| formula | symmetry | system | theory | remark | result | experiment |
|---|---|---|---|---|---|---|
| (11-20) La₂Cu₂GeSn surface | P-6m2, #187 | 8.8 Å film | DFT-HSE06 | - | vacuum work function 3.50 eV | - |
| W₂Mo₂S₅Te₃ | P3m1, #156 | - | r²SCAN+rVV10 | - | unit cell dimension a 3.299 Å; unit-cell parameter c 26.15 Å | - |
| (10-10) Pt₅Ni surface | P-62m, #189 | 4.1 Å film | HISS | - | calculated VBM–CBM gap 0.00 eV | - |
| LaRuFeSi2 | I-4m2 | - | DFT-PBEsol | - | C33 169.2 GPa; C44 79.09 GPa; VRH Poisson's ratio 0.262; longitudinal sound speed in the polycrystalline material 5.720 km/s; polycrystalline transverse sound velocity 3.247 km/s; Debye temperature ΘD from the average sound velocity 421.3 K | - |
| (11-20) ordered AlAs₀.₅Sb₀.₅ surface | P3m1, #156 | 6.3 Å film | DFT (LDA) | - | CBM depth below vacuum 4.68 eV | - |
| RhNi₃Ag₂ | P1, #1 | - | PBEsol+DMFT | - | largest long-lived d-shell local moment in the paramagnetic state 0.388 μB; largest instantaneous d-electron local moment 1.219 μB | - |
| Cu₂SiGeO₆ | Pmm2, #25 | - | PBEsol+SOC | - | density of states within about 0.4 eV of the Fermi energy 0.408 states/eV per atom | - |
| CsRb₃Cd₂Pb₂ | Pm, #6 | - | HSE12s | - | calculated VBM–CBM gap 0.33 eV | - |
| LaCu2AsP | Cmcm | - | DFT-r2SCAN | - | ρ_calc 6.913 g/cc; average nearest-neighbor distance 2.529 Å; unit cell dimension a 5.642 Å; b lattice parameter 11.29 Å; unit-cell parameter c 5.609 Å; average nearest-neighbor distance around P (CN = 4) 2.343 Å | - |
| Lu6In2O | Fm-3m | - | DFT-r2SCAN | - | density of states within about 0.4 eV of the Fermi energy 0.842 states/eV per atom | - |
| (100) RbZnInAs₂ surface | C2/m, #12 | 13.5 Å film | DFT-PBEsol | - | surface energy γ 0.40 J/m^2 | - |
| Hf₂GaAs₃ | P-4m2, #115 | substitutional Al impurity at the Ga site, 1 in 8 | DFT-r2SCAN | - | unit cell dimension a 3.669 Å; unit-cell parameter c 8.244 Å; average of the 8 shortest interatomic distances from the doping site 2.745 Å; volumetric strain based on volume per atom 0.064 % | - |
| WTiV₂O₈ | Cmmm, #65 | - | r²SCAN+rVV10 | - | density of states within about 0.4 eV of the Fermi energy 0.337 states/eV per atom; spin polarization ratio near the Fermi energy 86.95 %; maximum spin magnetic moment on a single atom 1.441 μB | - |
| Ca2CuO3 | Immm | Na substituting for Ca, 1 in 10 | vdW-DF-C09 | - | density of states within about 0.4 eV of the Fermi energy 0.099 states/eV per atom | - |
| Co₂AuS₄ | I4₁/amd, #141 | substitutional Cu impurity at the Au site, 1 in 4 | r²SCAN+rVV10 | - | density of states within about 0.4 eV of the Fermi energy 0.425 states/eV per atom | - |
| Ra2HgAs2 | P4/mbm | - | DFT-PBEsol | - | density of states within about 0.4 eV of the Fermi energy 0.436 states/eV per atom | - |
| (100) CsSbF₄ surface | C2, #5 | 7.5 Å film | SevenNet-0+D3(BJ) (machine-learned potential) | - | surface energy γ 0.20 J/m^2 | - |
| (100) Nb₄Ru₅Ir surface | P-1, #2 | 8.9 Å film | WC | - | density of states within about 0.2 eV of the Fermi energy 0.748 states/eV per atom | - |
| ScPt₂In | - | (110) thin film, about 9 Å thick, with Al for the outermost In | DFT (LDA) | - | vacuum work function 4.40 eV | - |
| NiAuSn2 | Pmmn | - | DFT-PBEsol | - | enthalpy of formation -0.20 eV per atom | - |
| (100) Ga₂MnWO₈ surface | Cmmm, #65 | 9.5 Å film | DFT-HSE06 | - | net magnetization 0.25 Bohr magnetons per atom | - |
| (110) Co₄Zn surface | I4/m, #87 | 7.8 Å film | DFT-r2SCAN | - | surface energy γ 2.65 J/m^2 | - |
| Cu2ZnHfS4 | P-42m | - | vdW-DF3-opt2 | - | enthalpy of formation -0.88 eV per atom | - |
| CaPdBi | - | (100) thin film, about 11 Å thick (on the ordered crystal's own axes) | DFT-r2SCAN | - | density of states within about 0.2 eV of the Fermi energy 0.482 states/eV per atom | - |
| Ti₃Ir₂Ge₃ | P-62m, #189 | substitutional Al impurity at the Ge site, 1 in 9 | BLYP | doubtful: it includes the strain energy of another functional's geometry | substitution energy -0.58 eV | - |
| (010) Ba₂BiNbO₆ surface | C2/m, #12 | 12.0 Å film | HISS | - | calculated VBM–CBM gap 4.03 eV | Ba2BiNbO6 (double perovskite, R-3): band gap 2.8 eV (film, 300 K, UV-vis-NIR absorption) |
| MgCd₂SSe₂ | Immm, #71 | - | LDA (VWN) | - | calculated VBM–CBM gap 0.00 eV | - |
| (110) Mn₅Fe₂Ni₃ surface | P4/mmm, #123 | 8.1 Å film | DFT-PBEsol | doubtful | surface energy γ 2.26 J/m^2 | - |
| Zr2Ta2Rh | I4/mmm | (101) surface, 13.0 Å film | DFT-HSE06 | - | density of states within about 0.2 eV of the Fermi energy 0.739 states/eV per atom | - |
| La5As4Bi | R-3m | neutral La vacancy (site 1 of 3), 40-atom cell, from the pure elements | SOGGA | doubtful: it includes the strain energy of another functional's geometry | formation enthalpy 6.66 eV | - |
| Fe₂Co₃ | - | (0001) thin film, about 8 Å thick ({111} on the underlying cubic axes), with Mn for the outermost Co | PBEsol+SOC | - | vacuum work function 3.76 eV | - |
| (10-10) Ba₂SrAu₆ surface | P6/mmm, #191 | 7.1 Å film | HISS | - | density of states within about 0.2 eV of the Fermi energy 0.258 states/eV per atom | - |